DFT results

HfGeSn4N8 [Pm] / r²SCAN / cell volume per atom 15.9 Å3/atom
orthorhombic TiNbO4 (titanium niobium oxide) [Cmmm] / SevenNet-0 (machine-learned potential) / cell volume per atom 11.5 Å3/atom
rhombohedral BaSrZr2O6 (barium strontium zirconium oxide) [R3m] / PBE+U / cell volume per atom 14.9 Å3/atom
tetragonal Ag-Cu-In compound AgCuIn4 [I422] / r²SCAN / cell volume per atom 20.9 Å3/atom
cubic perovskite CsF3Hg [Pm-3m] / PBE / cell volume per atom 20.4 Å3/atom [lab value: volume = 19.09 Å³/atom (diffraction)]
SnPbS2 [P4/mmm] / r²SCAN / cell volume per atom 25.7 Å3/atom
cubic MgNiH3 (magnesium nickel hydride) [Pm-3m] / SCAN / cell volume per atom 7.2 Å3/atom
monoclinic Au4Br3N3 [C2] / PBE / cell volume per atom 21.4 Å3/atom
zinc-blende GeSi / r²SCAN / cell volume per atom 21.4 Å3/atom
orthorhombic AgBiCl2S [Cmcm] / PBEsol / cell volume per atom 23.3 Å3/atom [lab value: volume = 24.02 Å³/atom (diffraction)]
orthorhombic HfNiSi2 (hafnium nickel silicide) [Pmn2_1] / SevenNet-0 (machine-learned potential) / cell volume per atom 14.1 Å3/atom
monoclinic GaInAlN3 (gallium indium aluminum nitride) [C2/m] / PBEsol / cell volume per atom 10.1 Å3/atom
stishovite (O2Si) / LDA / cell volume per atom 7.7 Å3/atom [lab value: volume = 7.77 Å³/atom (diffraction)]
orthorhombic C3NTi8 [C222] / GFN1-xTB (tight binding) / cell volume per atom 12.6 Å3/atom
tetragonal Ge2SiSn [I-42d] / GFN1-xTB (tight binding) / cell volume per atom 25.2 Å3/atom
orthorhombic IrSi / PBEsol / cell volume per atom 14.0 Å3/atom [lab value: volume = 13.99 Å³/atom (diffraction)]
Cs4PdNiSb4 [C2/m] / PBEsol / cell volume per atom 37.0 Å3/atom
L12-ordered Fe3Pd / MEAM (force field) / cell volume per atom 12.7 Å3/atom [lab value: volume = 13.91 Å³/atom (diffraction)]
orthorhombic GeSe2Sn [Pmn2_1] / rVV10 / cell volume per atom 26.9 Å3/atom
rhombohedral Mg-Sn-Bi compound MgSnBi2 [R3m] / SevenNet-l3i5 (machine-learned potential) / cell volume per atom 39.8 Å3/atom
tetragonal NaFeAs (sodium iron arsenide) [P4/nmm] / PBE (remark: doubtful) / cell volume per atom 17.8 Å3/atom
Si7Ge [P-43m] / PBEsol / cell volume per atom 20.4 Å3/atom
rhombohedral C2NbSi [R3m] / PET-MAD-S 1.6 (machine-learned potential) / cell volume per atom 12.2 Å3/atom
TiMoSi4 [F222] / PBE / cell volume per atom 13.9 Å3/atom